Simulation summary

Sr2CeCu2Se5 (C2/m) by HSE → calculated E_g 1.10 eV
PbCo(SeO4)2 (C2/m) by r2SCAN+U → calculated E_g 3.43 eV
Sr2CuF6 (Pba2) by HSE → calculated E_g 4.55 eV
KYGeS4 (P21) by HSE → calculated E_g 3.45 eV; vs lab value: band gap 3.15 eV
La4FeGa3O12 (P-1) by r2SCAN+U → calculated E_g 2.75 eV
Ni6IrCu (P4/mmm) by HSE → calculated E_g 0.00 eV
PbMn3Br8 (R-3m) by HSE → calculated E_g 4.05 eV
Cs2MgTiS4 (Fddd) by HSE → calculated E_g 3.29 eV
MgCd2OsO6 (P21/c) by r²SCAN → calculated E_g 0.10 eV
K4LiNp3O12 (I4/mmm) by r2SCAN+U → calculated E_g 1.51 eV
lanthanum dioxymonocyanamide (P-3m1) by GW (G0W0@r2SCAN) → calculated E_g 5.70 eV
PbCd2HfO6 (R3) by HSE → calculated E_g 2.78 eV
MnCu5 (Cmmm) by r²SCAN → calculated E_g 0.00 eV
TcHBrCl6 (P1) by r2SCAN+rVV10 → calculated E_g 1.56 eV
tetragonal scheelite BiVO4 (I41/a) by GW (G0W0@r2SCAN) → calculated E_g 3.50 eV
Ba7Pd(BO3)6 (R-3) by HSE → calculated E_g 3.01 eV
Sr2WO5 (Cmcm) by HSE → calculated E_g 4.33 eV; vs lab value: Sr2WO5 (Pna21): band gap 4.0 eV (powder, UV-vis diffuse reflectance)
LiLaTe (P-6m2) by HSE → calculated E_g 0.00 eV
PtAg3Au12 (P4/mmm) by r²SCAN → calculated E_g 0.00 eV
Cs2TaF7 (C2/c) by HSE → calculated E_g 7.73 eV
La2Co2Si2C (C2/m) by HSE → calculated E_g 0.00 eV
TaNi3Se4 (P-43m) by HSE → calculated E_g 1.73 eV
VWRu2 (P4/mmm) by r²SCAN → calculated E_g 0.00 eV
ZrRuPtZn (F-43m) by r²SCAN → calculated E_g 0.00 eV
C5H4BrNO (Pna21) by HSE → calculated E_g 4.45 eV
C15H13BrCl2N2O3 (P-1) by HSE → calculated E_g 3.74 eV
CrRuAs (Pnma) by HSE → calculated E_g 0.17 eV
Na3Hg2 (P42/mnm) by r²SCAN → calculated E_g 0.00 eV
Pu2TeF4 (R-3m) by HSE → calculated E_g 1.36 eV
YRu2GeC (Cmcm) by r²SCAN → calculated E_g 0.00 eV
Cs2LiPdF6 (C2/m) by r²SCAN → calculated E_g 0.87 eV
Li3YSc2Se6 (C2/m) by HSE → calculated E_g 2.18 eV